Li2Sn3S4 (R-3m) by r²SCAN+rVV10 -> volume 21.7 Å³/atom
barium cobalt indium oxide (BaCoInO4) (Pc) by r²SCAN+U -> volume 14.2 Å³/atom
cobalt nickel copper arsenide (Co2NiCu3As3) (P2_1/m) by r²SCAN+rVV10 -> volume 12.7 Å³/atom
BeGe2P2 (I4_1/amd) by r²SCAN+rVV10 -> volume 18.4 Å³/atom
FeCN3H6S2 (P2_1/c) by r²SCAN+rVV10 -> volume 11.6 Å³/atom
platinum silver oxide (Pt3AgO) (P-3) by DFT-r2SCAN -> volume 15.0 Å³/atom
Y4FeAs4O (R-3m) by r²SCAN+rVV10 -> volume 19.5 Å³/atom
Mn5Si3-type Zr5Si3 (P63/mcm) by DFT-r2SCAN -> volume 19.3 Å³/atom; vs experimental value: volume 18.71 Å³/atom (diffraction)
iron palladium silicide (FePd3Si2) (P2_1/m) by DFT-r2SCAN -> volume 13.6 Å³/atom
manganese tin antimonide (Mn2SnSb) (Pnma) by DFT-r2SCAN -> volume 21.1 Å³/atom
CaC2As2 (Pmmm) by DFT-r2SCAN -> volume 19.2 Å³/atom
copper zirconium oxide (Cu4ZrO4) (P2_1/c) by DFT-r2SCAN -> volume 13.0 Å³/atom
cobalt oxide (CoO) (P4_2/mmc) by r²SCAN+U -> volume 11.7 Å³/atom; vs experimental value: CoO (Fm-3m): volume 9.71 Å³/atom (diffraction)
HfP2Se7 (Fmmm) by r²SCAN+rVV10 -> volume 26.5 Å³/atom
lanthanum palladium sulfide (La2PdS5) (Pc) by r²SCAN+rVV10 -> volume 21.8 Å³/atom
chromium niobium ruthenium selenide (CrNbRuSe6) (Pc) by r²SCAN+rVV10 -> volume 20.5 Å³/atom
magnesium indium antimonide (Mg4In14Sb17) (P3m1) by r²SCAN+rVV10 -> volume 33.4 Å³/atom
NiTeO4 (P-42_1m) by r²SCAN+U -> volume 10.9 Å³/atom
intermetallic TiNb2Mn4Al (P4/mmm) by DFT-r2SCAN -> volume 15.1 Å³/atom
ruthenium niobium oxide (RuNbO5) (P2_1/c) by r²SCAN+rVV10 -> volume 11.2 Å³/atom
gadolinium niobium oxide (Gd3Nb4O3) (C2/m) by DFT-r2SCAN -> volume 18.1 Å³/atom
intermetallic CoGa4 (I4/mmm) by DFT-r2SCAN -> volume 15.8 Å³/atom
YRuClO6 (P2_1/c) by r²SCAN+rVV10 -> volume 14.5 Å³/atom
Si(BF4)2F2 (I-4m2) by DFT-r2SCAN -> volume 15.2 Å³/atom
HfZrSn2O6 (Pc) by r²SCAN+rVV10 -> volume 13.8 Å³/atom
intermetallic NiIr2 (Immm) by DFT-r2SCAN -> volume 13.0 Å³/atom
niobium nickel phosphide (Nb2Ni3P4) (R-3m) by r²SCAN+rVV10 -> volume 14.2 Å³/atom
Na2Cd12Se2S13 (P1) by r²SCAN+rVV10 -> volume 24.7 Å³/atom
potassium sodium boride (K2Na3B3) (P4mm) by DFT-r2SCAN -> volume 32.3 Å³/atom
yttrium scandium rhodium germanide (Y4ScRh6Ge6) (Im-3m) by DFT-r2SCAN -> volume 18.1 Å³/atom
copper zirconium oxide (CuZr2O5) (P-1) by DFT-r2SCAN -> volume 11.3 Å³/atom
Th3SbAs3 (P2_13) by HSEsol -> volume 25.5 Å³/atom